Calculated properties

PET-OMat-S (machine-learned potential) run on YAs (yttrium arsenide) (Fm3̄m, No. 225), using the YSb cell parameters (remark: without LO-TO splitting) finished: highest-frequency Γ mode without LO–TO splitting = 99 cm^-1
SevenNet-0 (machine-learned potential) run on YTaO₄ (yttrium tantalate) (P4̄m2, No. 115) (remark: without LO-TO splitting) finished: highest-frequency Γ mode without LO–TO splitting = 673 cm^-1; vs experiment: YTaO4 (C2/c): highest zone-centre phonon = 825 cm⁻¹ (powder, Raman at room temperature)
MACE-MPA-0 (machine-learned potential) run on β-tin Si (I41/amd) (remark: without LO-TO splitting) finished: highest-frequency Γ mode without LO–TO splitting = 256 cm^-1; vs experiment: Si (diamond, Fd-3m): highest zone-centre phonon = 521 cm⁻¹ (Raman scattering)
r²SCAN run on wurtzite CdS (P63mc), +2.25% shear strain between [11-20] and [0001] (remark: without LO-TO splitting) finished: highest-frequency Γ mode without LO–TO splitting = 295 cm^-1; vs experiment: CdS (F-43m): highest zone-centre phonon = 246 cm⁻¹ (film, 4.1 nm, 100 K, in situ resonant Raman)
GGA-PBEsol run on NbHfC₂ (P4/mmm, No. 123), (001) in-plane biaxial strain of +4.5% (remark: without LO-TO splitting) finished: highest-frequency Γ mode without LO–TO splitting = 665 cm^-1
r²SCAN run on SiGe (P-3m1), -4.5% uniaxial strain along [0001] (remark: without LO-TO splitting) finished: highest-frequency Γ mode without LO–TO splitting = 521 cm^-1; vs experiment: Si0.5Ge0.5 (diamond-type random alloy, Fd-3m): highest zone-centre phonon = 490 cm⁻¹ (film, 300 K, Raman scattering)
GGA-PBE run on SnTiO₄ (Pnc2, No. 30) (remark: without LO-TO splitting) finished: highest-frequency Γ mode without LO–TO splitting = 752 cm^-1
MACE-MPA-0 (machine-learned potential) run on Ge₃Si (P3m1, No. 156) (remark: without LO-TO splitting) finished: highest-frequency Γ mode without LO–TO splitting = 330 cm^-1